Computed values

Q: What does LDA give for Sn₃ZnS₄ (P3m1)?
A: The volume is 27 A^3/atom.

Task: estimate the PBE+D3 result for Cs₂AuInBr₆ (Fm3̄m).
Answer: volume 34 A^3/atom

Task: estimate the PBEsol result for In₄PAs₂Sb (I4̄2m).
Answer: volume 29 A^3/atom

Task: estimate the PBEsol result for HfO2 (P42/nmc) (at 12 GPa).
Answer: volume 10 A^3/atom
Experiment gives HfO2 (P21/c) at ambient pressure a volume of 11.53 Å³/atom (diffraction).

Task: estimate the MACE-MPA-0 (machine-learned potential) result for SnGeSi₂O₈ (Pm) (under 7.5 GPa pressure).
Answer: volume 9 A^3/atom

Q: What does WC give for Zr2SnGeO8 (Cmm2)?
A: The volume is 12 A^3/atom.

Q: What does PET-OMat-S (machine-learned potential) give for Sr₃CrN₃ (P6₃/m)?
A: The volume is 20 A^3/atom.

Task: estimate the PET-OMat-S+D3(BJ) (machine-learned potential) result for ordered In₀.₂₅Ga₀.₇₅As (Cm).
Answer: volume 24 A^3/atom

Task: estimate the PBEsol result for In₄Sn₃Pb (I4̄2m).
Answer: volume 27 A^3/atom

Q: What does PBEsol give for Ti₄InAlC₂ (P6̄m2)?
A: The volume is 14 A^3/atom.

Task: estimate the PBE result for SbP₅As₆ (Cm).
Answer: volume 24 A^3/atom

Q: What does PBE give for Ge₃C₂ (Cm) (+1.5% (001) biaxial strain)?
A: The volume is 14 A^3/atom.

Task: estimate the MACE-MPA-0 (machine-learned potential) result for Ca₄ZnO₅ (I4/m).
Answer: volume 13 A^3/atom

Q: What does PBE give for PtCoGeSi (Pmc2₁)?
A: The volume is 14 A^3/atom.

Task: estimate the r²SCAN result for InAlPSb (P3m1).
Answer: volume 27 A^3/atom

Task: estimate the PBE result for ordered Ta₀.₂₅Nb₀.₇₅P (Pm).
Answer: volume 17 A^3/atom